DFT results

- 33R-SiC, under biaxial strain of -1.2% in the (101̄0) plane: PET-OMAD-S (machine-learned potential) average volume per atom 10.1 Å³ per atom [experiment: unstrained SiC (P3m1): volume = 10.35 Å³/atom (diffraction)]
- Al₄NiGdGe₂ (R3̄m, rhombohedral): GGA-PBEsol average volume per atom 18.3 Å³ per atom
- FeLuNSe (P4/mmm, tetragonal): GGA-PBEsol (remark: not the ground state) bulk modulus 116 GPa
- HfLiNaTeO₆ (R3, rhombohedral): HSE06+BSE binding energy of the lowest Q = 0 exciton 1.120 eV, lowest optically allowed excitonic transition energy 3.986 eV, 589 nm reflectivity 10.41 %, RI at 589 nm 1.953